{"formula": "beta-K2SO4-type thallium selenate", "xc": "r2SCAN+rVV10", "modulus of rigidity [GPa]": 9, "Young's modulus of elasticity [GPa]": 26}
{"formula": "cubic aluminum phosphide(110)", "xc": "r2SCAN+rVV10", "IP [eV]": 5.97}
{"formula": "Sr2GaGeP", "sg": "P21/m", "xc": "HSE06", "net magnetic moment μ [μ_B/atom]": 0.00}
{"formula": "CsTeF5 (cesium pentafluorotellurate(IV))", "sg": "Pnma, orthorhombic", "case": "(001)-oriented surface", "xc": "r2SCAN+rVV10", "γ_surf [J m⁻²]": 0.20}
{"formula": "AgHg2AlS4", "sg": "I-42m", "xc": "HSE06", "formation enthalpy [eV per atom]": -0.57}
{"formula": "tetragonal strontium titanate(111)", "sg": "I4/mcm, tetragonal", "xc": "r2SCAN", "γ_surf [J m⁻²]": 1.23}
{"formula": "Fe4Mg3O24V6", "sg": "P-1, triclinic", "xc": "r2SCAN", "density [g cm⁻³]": 3.56, "energy relative to competing phases [meV per atom]": 7, "E_coh [eV per atom]": 5.65}
{"formula": "CdO4Zn3", "sg": "P3m1, trigonal", "xc": "r2SCAN", "formation enthalpy [eV per atom]": -1.48}
{"formula": "Ba3O4Sn", "sg": "Pmn21, orthorhombic", "xc": "r2SCAN", "formation enthalpy [eV per atom]": -2.46}
{"formula": "AsCuSiTe", "sg": "R3m, rhombohedral", "xc": "RPBE", "remark": "+0.31 eV and +0.11 eV on other faces", "RPBE adsorption energy difference (CO minus COOH) [eV]": 0.49}
{"formula": "MgS3Zn2", "sg": "Cc, monoclinic", "xc": "a hybrid's calculation of manganese's light (HSE06 ΔSCF on r2SCAN+U's structure, scaled to measurement)", "emission energy E_em of Mn²⁺ [eV]": 2.161}
{"formula": "Te4V", "sg": "P4/mcc, tetragonal", "xc": "r2SCAN+rVV10", "net magnetic moment μ [μ_B/atom]": 0.00}
{"formula": "LaMg2Pd", "sg": "Cmcm, orthorhombic", "xc": "r2SCAN", "formation enthalpy [eV per atom]": -0.54}
{"formula": "Cs3P2", "sg": "C2/c", "xc": "r2SCAN+rVV10", "V/N [A^3/atom]": 37.3}
{"formula": "příbramite (copper antimony diselenide)", "xc": "r2SCAN+D4", "V/N [A^3/atom]": 23.6}
{"formula": "eta-Hf3N2", "sg": "R-3m", "case": "(0001) surface", "xc": "r2SCAN", "remark": "on (0001), next to Hf", "activation barrier E_a for H2O(ads) dissociation calculated with the r2SCAN functional [eV]": 0.21, "r²SCAN transition state energy for dissociative chemisorption of H2O [eV]": -0.726, "r2SCAN energy of H2O fragments coadsorbed on neighboring sites [eV]": -3.97}
{"formula": "SeTi2(101)", "sg": "Pnma, orthorhombic", "xc": "r2SCAN", "γ_surf [J m⁻²]": 1.50}
{"formula": "CN3Zr4", "sg": "C2/m, monoclinic", "xc": "r2SCAN", "net magnetic moment μ [μ_B/atom]": 0.00}
{"formula": "Li2S4SiZn", "sg": "I-4, tetragonal", "xc": "r2SCAN", "V/N [A^3/atom]": 19.4}
{"formula": "Fe3Mo2Si(11-20)", "sg": "P63/mmc, hexagonal", "xc": "RPBE", "E_ads(N) from RPBE [eV]": -1.66}
{"formula": "Si2H2S3", "sg": "P-421c", "xc": "HSE06", "theoretical smallest direct gap [eV]": 4.24}
{"formula": "In2Mg2SSe4", "sg": "P-3m1, trigonal", "xc": "HSE06", "theoretical band gap E_g [eV]": 1.67}
{"formula": "Ag2SbSe3", "sg": "Pnma, orthorhombic", "xc": "r2SCAN+rVV10", "density [g cm⁻³]": 7.05, "energy relative to competing phases [meV per atom]": 14, "E_coh [eV per atom]": 3.05, "density of states at the Fermi level [per eV per atom]": 0.44}
{"formula": "Ti3AlC2 (titanium aluminum carbide 312)", "sg": "P63/mmc, hexagonal", "case": "(0001)-oriented surface", "xc": "PBEsol", "γ_surf [J m⁻²]": 2.07}
{"formula": "Bi7OsS48Sb24", "sg": "P1, triclinic", "xc": "r2SCAN+rVV10", "density [g cm⁻³]": 5.11, "energy relative to competing phases [meV per atom]": 51, "E_coh [eV per atom]": 3.32}
{"formula": "C3Ta2Zr", "sg": "C2/m, monoclinic", "xc": "r2SCAN", "V/N [A^3/atom]": 11.7}
{"formula": "Bi2GaLa(30-31)", "sg": "P6/mmm, hexagonal", "xc": "r2SCAN", "r²SCAN adsorption energy E_ads of molecularly adsorbed CO2 [eV]": -1.51}
{"formula": "AgBO4Zn2", "sg": "I-42m, tetragonal", "xc": "the study of doping limits (r2SCAN, against HSE06's band edges)", "depth of the n-type pinning level below the bottom of the conduction band [eV]": 1.205, "p-type dopability limit above the valence band edge [eV]": 0.22}
{"formula": "Li8Pb3", "sg": "R-3m", "case": "(0001) surface", "xc": "r2SCAN", "r²SCAN adsorption energy E_ads of molecularly adsorbed H2 [eV]": -0.06}
{"formula": "HgZnO2", "sg": "R-3m", "xc": "HSE06", "HSE06 bulk modulus [GPa]": 111, "shear modulus (HSE06) [GPa]": 22, "Young's modulus calculated with HSE06 [GPa]": 62}
{"formula": "InSbSe3", "sg": "Cmc21, orthorhombic", "xc": "r2SCAN+rVV10", "formation enthalpy [eV per atom]": -0.45}
{"formula": "Tb2Cu3Ga5", "sg": "P-4m2", "xc": "r2SCAN", "density [g cm⁻³]": 8.26, "energy relative to competing phases [meV per atom]": 27, "density of states at the Fermi level [per eV per atom]": 0.31}